DFT results

AgAl (No. 166) (+2.4% (0001) biaxial strain, out-of-plane dimension fixed) was studied in rSCAN, where its density of states within about 0.2 eV of the Fermi level equals 0.324 states/eV per atom and its mean Fermi velocity equals 10.77 10⁵ m/s. Within DFT-PBEsol, β-niobium subnitride ((0001) plane strained biaxially by -2.4%) is found to have a lattice constant a of 5.136 Å, a lattice constant c of 5.055 Å, a density of 8.619 g/cm³, a mean distance to the nearest neighbour of 2.127 Å, a shortest distance from N to its first shell of neighbours of 2.125 Å and a longest distance from N to its first shell of neighbours of 2.132 Å. In the lab, unstrained Nb2N (phase not stated) shows a density of 8.08 g/cm³. In the lab, unstrained Nb2N (β, P-31m) shows a = 5.267, c = 4.988 Å. hexagonal close-packed lutecium was studied in DFT-PBEsol (remark: without LO-TO splitting), where its highest zone-center phonon equals 126 cm-1. MnRuAs (P-62m) (-2% biaxial strain in the (0001) plane) was studied in MACE-MPA-0 (machine-learned potential), where its volume equals 15 Å³/atom. When unstrained MnRuAs (P-62m) is measured, the volume is 14.76 Å³/atom (diffraction). Within HSE06@PBE, GeHfO8Si2 (No. 47) (+3.6% strain applied along the [100] axis) is found to have a computed smallest direct gap of 3.401 eV. Al4C5HfZr (No. 160) ((0001) plane strained biaxially by +2%) was studied in SevenNet-0 (machine-learned potential), where its energy relative to the unstrained cell equals 12.36 meV/atom and its mean in-plane stress, positive in tension equals 7.891 GPa. LaO9Ta3 (No. 12) (+1% strain applied along the [010] axis) was studied in DFT-PBEsol (remark: doubtful), where its electron effective mass equals 0.46 m_e. Within DFT-PBEsol, Bi2SiZn (No. 122) is found to have a volume of 30 Å³/atom.